rock-salt TaC (Fm-3m); PBE0; G_iso 248 GPa; polycrystalline elastic modulus E 603 GPa; isotropic Poisson's ratio 0.217; C11 818 GPa; C12 124 GPa; C13 124 GPa; vs observed: shear modulus = 216 GPa (room-temperature experiment of Brown et al. 1966), Young's modulus = 579 GPa, Poisson's ratio = 0.24 (face centered cubic), C11 = 595 GPa (B1, single crystal, ultrasonics), C12 = 150 GPa (B1, single crystal, neutron data)
B20 MnSi; revPBE; spin moment per Mn atom 1.01 μB; vs observed: ordered moment = 0.4 μB (cubic B20, for Mn, helimagnetic ordered state)
CsCl-type CsI, on the r2SCAN+D4 structure; r²SCAN; ε_∞ 3.13; vs observed: electronic permittivity = 3.02
Re3B (Cmcm); PBE+D3; ΔE_f -0.2 eV per atom
α-MgH2 (P42/mnm), on the r2SCAN structure; G0W0 from r2SCAN; theoretical band gap 6.3 eV
BeAl2O4 (Pnma); MS2; theoretical band gap 7.0 eV; vs observed: band gap = 9.0 eV (chrysoberyl, single crystal)
BaGa4Se7 (Pc); r²SCAN; length of lattice vector a 7.690 Å; cell length b 6.586 Å; unit-cell edge length c 14.865 Å; lattice parameter β 120.94 deg; vs observed: a = 7.625, b = 6.511, c = 14.702 Å (X-ray diffraction, on the paper's own axes)
tetragonal PbTiO3; PBE+D3; length of lattice vector a 3.866 Å; unit-cell edge length c 4.372 Å; vs observed: a = 3.902, c = 4.156 Å (tetragonal perovskite, single crystal, 298 K, neutron diffraction)